Formula  Symmetry  System  Method  Volume [Å³/atom]  measured
In₂Al₂N₂PAs  Pmm2, no. 25  +2% (100) biaxial strain  r²SCAN  18.2  -
B₇N₄As₃  I4̄m2, no. 119  -  SCAN+rVV10  8.8  -
FeYO₃  R3̄c, no. 167  -  PET-OMat-S (machine-learned potential)  11.7  FeYO3 (Pnma): volume 11.19 Å³/atom (diffraction)
MoPt2-type Pt₂W  -  -1.5% [100] uniaxial strain  r2SCAN+SOC  15.0  -
Ir5Ni  P4/mmm  -  r²SCAN  13.6  -
L12 TiCo3  Pm-3m  -  MEAM (force field)  11.7  volume 11.80 Å³/atom (diffraction)
Al₄GaInPd₄  C2/m, no. 12  -3% [001] uniaxial strain  HISS  16.4  -
Pb2CdSeTe2  Imm2  -  r²SCAN  30.8  -
Ca2Pt3Zn  R-3m  -  mBEEF  18.2  -
InAgPdNi  Pmmm, no. 47  -  optB88-vdW  16.0  -
CaSi₂Al₂  P4/nmm, no. 129  -  HSE06  20.0  CaSi2Al2 (P-3m1): volume 21.11 Å³/atom (diffraction)
PbS2  P63mc  -  rev-vdW-DF2  23.7  -
AgInAt4  I-4  +0.8% biaxial strain in the (001) plane  PBEsol  42.8  -
SnMgNa₂Se₄  I4̄, no. 82  under 0.5 GPa pressure  r²SCAN  28.6  -
Al₂Zn₂Se₃Te₂  P3̄m1, no. 164  -  LDA+U  23.9  -
InAuPt₂  P4/mmm, no. 123  -  MACE-MPA-0 (machine-learned potential)  17.2  -
ZnSnP2  R3m  -  HSE06  22.8  -
AlGaBSb₃  Imm2, no. 44  -  PBEsol  24.9  -
ZrW2C  P63/mmc  -  r²SCAN  15.0  -
CaCuAl6  P4/mmm  -  MACE-MPA-0 (machine-learned potential)  18.9  -
Cd₃BeS₂Se₂  R3m, no. 160  -  PBEsol  23.5  -
Cd₂Zn₃S₂Te₃  Cm, no. 8  -  HSE06  27.4  -
Ge₂SO₃  P2₁, no. 4  -  r²SCAN  17.3  -
PbMgSnTe3  Imm2  -  LDA  29.3  -